Simulation summary

Zn2SnMgO4 [C2/m] (at 8 GPa) was studied in HSE06@PBE, where its theoretical bandgap equals 1.1 eV.

Within DFT-LDA, AlScO3 [C2/m] (+4.5% biaxial strain in the (001) plane, other dimensions held) is found to have a theoretical bandgap of 3.8 eV.

Within HSE06@PBE, ordered W0.5Mo0.5O3 [Amm2] (at 6 GPa) is found to have a theoretical bandgap of 2.9 eV.

SiGe [Pmma] (+3% biaxial strain in the (010) plane) was studied in HSEsol, where its theoretical bandgap equals 0.4 eV. Measurements on Si0.5Ge0.5 (alloy, amorphous) find an optical gap of 1.45 eV (film, hydrogenated a-Si,Ge:H, about 50 at.% Ge, glow discharge, Tauc plot).

Within GW (G0W0 from PBE), InBr [Cmcm] is found to have a theoretical bandgap of 1.9 eV. Experimentally, it has a band gap of 2.13 eV (an indirect exciton gap, at 2 K, by wavelength-modulated absorption, on a single crystal).

Within DFT (PBEsol), zinc blende ZnS (+3.6% shear strain between [001] and [110]) is found to have a theoretical bandgap of 2.0 eV. Experimentally, unstrained ZnS (zincblende, F-43m) has a band gap of 3.54 eV (300 K, direct).

CoF2 [P4_2/mnm] (-4.5% biaxial strain in the (001) plane) was studied in HSEsol (remark: doubtful: the step to a band edge, which was taken from another method's bands, may not hold here), where its theoretical bandgap equals 4.7 eV.

Sn2LaKO6 [Amm2] (at 4 GPa) was studied in PBE0, where its theoretical bandgap equals 3.7 eV.